2H-WS2 (space group P63/mmc)
functional: GFN1-xTB (tight binding)
remark: doubtful: it relaxed to a cell whose proportions differ from the given one's by over 8%
V/N: 17.1 Å3/atom
experiment: volume = 17.68 Å³/atom (diffraction)

AgInSTe (space group I212121)
functional: r²SCAN
conduction-band effective mass: 0.09 m_e

Li2CuPS4 (space group I-4)
functional: WC
V/N: 18.6 Å3/atom

Be4CdS5 (space group I-4m2)
functional: r²SCAN
C33: 151.3 GPa
C44: 53.61 GPa
ν_VRH: 0.269
aggregate compressional wave velocity VP: 7.001 km/s
transverse sound velocity vt of the polycrystalline aggregate: 3.938 km/s
ΘD (elastic): 514.4 K

TiNiAl4 (space group Amm2)
functional: SevenNet-l3i5 (machine-learned potential)
Hill shear modulus: 32.63 GPa
modulus of elasticity (Hill average): 89.74 GPa
ν_VRH: 0.375
aggregate compressional wave velocity VP: 6.376 km/s
transverse sound velocity vt of the polycrystalline aggregate: 2.852 km/s
ΘD (elastic): 390.2 K

ZnY3N (space group Pmmm)
functional: GGA-PBEsol
lowest ω_opt(Γ) (< 0 if imaginary): 69.80 cm-1

Hf2InN (space group P6_3/mmc), biaxially strained by +3% in the (11-20) plane
functional: r²SCAN
V/N: 17.5 Å3/atom

CaCu2O3 (space group Cmmm)
functional: PBEsol+DMFT
highest long-lived on-site d-electron moment in the paramagnetic (PM) phase: 0.787 μB
maximum instantaneous local moment of a d shell: 0.917 μB

Ir3P3I5Cl (space group P31m)
functional: r2SCAN+rVV10
remark: doubtful: it includes the strain energy of another functional's geometry
E_form: -0.50 eV atom⁻¹

Zr2AgAuZn2 (space group P-6m2), pressurized to 2.5 GPa
functional: rVV10
calculated bandgap: 0.00 eV

ordered GeS0.2Se0.2Te0.6 (space group Cm), biaxially strained by -1% in the (001) plane
functional: PET-OMAD-S (machine-learned potential)
remark: without LO-TO splitting
highest phonon wavenumber at q = 0 (without LO–TO splitting): 231 cm-1

Cu2Al3 (space group P-3m1), +2% [11-20] uniaxial strain, lateral dimensions fixed
functional: GGA-PBEsol
DOS near EF (about ±0.2 eV): 0.264 states/eV per atom
strain energy: 3.353 meV/atom
uniaxial stress σ (positive in tension): 3.502 GPa

ZrScAg8 (space group P4/m)
functional: OFR2
DOS near EF (about ±0.2 eV): 0.235 states/eV per atom

BaMgAuGa2 (space group Imm2)
functional: HSE
V/N: 23.9 Å3/atom

MoRhNi (space group P6_3/mmc)
functional: LDA+SOC
total magnetic moment per atom: 0.00 μB/atom

CsRb3Ni2O4 (space group Amm2)
functional: SevenNet-l3i5 (machine-learned potential)
lowest ω_opt(Γ) (< 0 if imaginary): 31.22 cm-1

Pt3In4 (space group R-3m)
functional: r²SCAN
V/N: 19.5 Å3/atom

Ag2ZnCl4 (space group I-42m)
functional: HSE
calculated minimum direct band gap: 3.929 eV
directional harmonic mean hole mass ⟨1/mh*⟩⁻¹: 1.229 m_e

Al2S3 (dialuminum trisulfide) (space group C2/m)
functional: r2SCAN+D3(BJ)
V/N: 22.3 Å3/atom

NbAuAl2 (space group P4/mmm), biaxially strained by -1% in the (100) plane
functional: PET-OMat-S (machine-learned potential)
strain energy: 2.134 meV/atom
average in-plane stress (tensile positive): -2.103 GPa

MgB2O4 (magnesium metaborate) (space group Cccm)
functional: r²SCAN
conduction-band effective mass: 0.59 m_e

ScTiN (space group P-6m2)
functional: GGA-PBEsol
bulk modulus: 133 GPa

NbSn3S2Se6 (space group P3m1)
functional: rVV10
remark: doubtful: it relaxed to a cell whose proportions differ from the given one's by over 8%
lowest ω_opt(Γ) (< 0 if imaginary): -51.83 cm-1

CuAgHgSnS4 (space group I-4)
functional: GGA-PBEsol
V/N: 22.3 Å3/atom

PdAuIn (space group Imma), lattice fixed to that of NiAuIn
functional: LDA (VWN)
DOS near EF (about ±0.2 eV): 0.340 states/eV per atom

Sn3Ge4C (space group P3m1), +2% [0001] uniaxial strain, lateral dimensions fixed
functional: r²SCAN
remark: doubtful
DOS near EF (about ±0.2 eV): 0.112 states/eV per atom

Al7P2As3Sb2 (space group R3m)
functional: GGA-PBEsol
remark: without LO-TO splitting
highest phonon wavenumber at q = 0 (without LO–TO splitting): 435 cm-1

ordered Mg0.5Zn0.5PbAs2 (space group I-4), lattice fixed to that of MgZnSn2As4
functional: MACE-MPA-0 (machine-learned potential)
remark: without LO-TO splitting
highest phonon wavenumber at q = 0 (without LO–TO splitting): 328 cm-1

VReSb4 (space group Cm)
functional: GGA-PBEsol
DOS near EF (about ±0.2 eV): 0.600 states/eV per atom
Hill shear modulus: 57.91 GPa
modulus of elasticity (Hill average): 148.2 GPa
ν_VRH: 0.280
aggregate compressional wave velocity VP: 4.388 km/s
transverse sound velocity vt of the polycrystalline aggregate: 2.426 km/s

body-centered cubic vanadium metal, -0.75% [111] uniaxial strain
functional: r²SCAN
V/N: 13.2 Å3/atom
experiment: unstrained V (Im-3m): volume = 13.85 Å³/atom (diffraction)

chalcopyrite magnesium silicon arsenide (space group I-42d)
functional: r²SCAN
static relative permittivity: 10.8

SiF4 (silicon(IV) fluoride) (space group I-43m), pressurized to 4 GPa
functional: DFT-LDA
remark: without LO-TO splitting
highest phonon wavenumber at q = 0 (without LO–TO splitting): 976 cm-1